Computed values

orthorhombic SnSi2Ge3(0 1 0) (Imm2), H-terminated 12.1 Å slab by DFT (PBEsol) => ionisation energy 4.18 eV
monoclinic CsGaSe3(0 1 0) (P21/c), thickness t = 6.4 Å by PET-OMAD-S (machine-learned potential) => surface energy γ 0.10 J m⁻²
HfSnO4 (Cmmm), (010) surface, 13.7 Å film by DFT (PBEsol) => ionisation energy 7.36 eV
tetragonal AuSn2 (I4/mmm) by DFT-LDA => theoretical electronic band gap 0.00 eV [experiment: AuSn2 (Pbca): band gap = 0 eV (a metal, no gap)]
C14 Mg2Y (P63/mmc), (10-10) surface, 15.6 Å film by DFT (r2SCAN) (remark: doubtful: it includes the strain energy of another functional's geometry) => surface energy γ 0.98 J m⁻²
boron antimonide, Ge_B center in a sheet, 1/16 substitution by PW91 => total spin moment per cell 1 Bohr magnetons, largest atomic spin magnetic moment 0.061 Bohr magnetons
corundum-type indium(III) oxide(0001), thickness t = 9.7 Å by rVV10 (remark: doubtful: it includes the strain energy of another functional's geometry) => surface energy γ 1.47 J m⁻²
chalcopyrite cadmium tin arsenide(1 1 0), thickness t = 8.6 Å by DFT (PBE) => ionisation energy 4.91 eV
monoclinic SnGe2N4 (P21/m) by SevenNet-l3i5 (machine-learned potential) => Voigt–Reuss–Hill shear modulus 50.71 GPa, E_VRH 136.3 GPa
Cu (Fm-3m) by RPBE => DOS within ~0.2 eV of EF 0.300 states/eV per atom, mean Fermi speed 11.18 10⁵ m/s
CoFe, (100) film, approx. thickness 8 Å, Pt instead of the outermost Fe by DFT (PBE) => DOS within ~0.2 eV of EF 1.040 states/eV per atom, largest atomic spin magnetic moment 2.790 Bohr magnetons
bcc Fe (Im-3m), Mn substituting for Fe, 1 in 32 by DFT (PBEsol) => DOS within ~0.4 eV of EF 0.952 states/eV per atom, spin polarisation in the vicinity of the Fermi level 36.72 %, total spin moment per cell 66.11 Bohr magnetons, largest atomic spin magnetic moment 2.293 Bohr magnetons
rhombohedral MgZnSe2 (R3m) by RPBE => theoretical direct band gap 1.849 eV
rhombohedral nickel monoaluminide(11-20) (R-3m), thickness t = 5.4 Å by DFT-LDA => work function 4.35 eV [experiment: NiAl (Pm-3m): work function = 4.8 eV (single crystal, (110) face)]
trigonal CrMn3Te4 (P-3m1) by DFT (r2SCAN) (remark: not the ground state) => DOS within ~0.2 eV of EF 0.350 states/eV per atom, spin polarisation in the vicinity of the Fermi level 13.95 %, largest atomic spin magnetic moment 3.904 Bohr magnetons
monoclinic Mo2S3Te (Cm) by PET-OMat-S+D3(BJ) (machine-learned potential) => Voigt–Reuss–Hill shear modulus 34.95 GPa, E_VRH 87.16 GPa, νH 0.247
trigonal Zn3CdCl6Br2 (P3m1) by PBE+D3(BJ) => direction-averaged hole mass mh (harmonic mean) 0.899 m0, Voigt–Reuss–Hill shear modulus 10.15 GPa, E_VRH 26.48 GPa, elastic constant C11 62.27 GPa, elastic constant C12 29.72 GPa, elastic constant C13 8.30 GPa
monoclinic W2Se3S (Cm), sheet, 2-layer stack by hybrid DFT (HSE06) (remark: doubtful) => electron affinity χ 3.91 eV
trigonal Ga2AlSbAs2(11-20) (P3m1), thickness t = 8.3 Å by DFT-LDA => electron affinity χ 4.17 eV
WMoO6 (Pmc21), sheet, 1 layer by DFT (PBEsol) (remark: doubtful) => electron affinity χ 7.81 eV
trigonal GeSi5(11-20) (P3m1), H-terminated 3.9 Å slab by HSE06@PBE => theoretical electronic band gap 2.85 eV
L12-ordered AgAu3 by EAM (force field) => average volume per atom 16.8 Å^3/atom
triclinic Re3Se4Cl (P-1), sheet, 1 monolayer by HSE06@PBE => theoretical electronic band gap 1.82 eV [experiment: bulk Re3Se4Cl (P-1): band gap = 1.58 eV (electronic gap, exfoliated multilayer flakes)]
tetragonal calcium carbide(1 1 0), thickness t = 10.8 Å by LAK => ionisation energy 5.26 eV
orthorhombic MgCdSSe (Pmm2) by PET-OMAD-S (machine-learned potential) => average volume per atom 25.3 Å^3/atom
monoclinic GeSi5N8 (Pm), neutral V_N center (site 5 of 8), 28-site supercell by hybrid DFT (HSE06) => theoretical maximum gap around the Fermi energy 2.395 eV, theoretical HOMO-LUMO energy gap ΔEHL 0.000 eV
rhombohedral potassium chromium disulfide(11-20) (R-3m), thickness t = 5.4 Å by CHGNet 0.3.0 (machine-learned potential) => surface energy γ 0.25 J m⁻²
monoclinic CoNiSi4(1 0 0) (C2/m), thickness t = 12.3 Å by DFT (PBE) (remark: doubtful: it includes the strain energy of another functional's geometry) => surface energy γ 1.34 J m⁻²
cubic SrCaOsH6 (F-43m) by PET-OMAD-S (machine-learned potential) => average volume per atom 11.1 Å^3/atom
β-Sn3N4 (P63/m) by DFT (r2SCAN) => conduction-band effective mass 0.11 m0
TaNbO5 (Pm), Zr substituting for Nb, 1 in 4 by DFT (PBE) => substitution energy E_sub 0.04 eV
orthorhombic TiNbSi4 (Pmma), Ga_Si center (site 1 of 4), 6.25% Ga-doped by DFT (PBEsol) => unit-cell parameter a 3.585 Å, b-axis length 3.530 Å, unit cell dimension c 13.62 Å, average distance from the dopant site to its 12 nearest neighbors 2.744 Å, relative change in mean atomic volume 0.515 %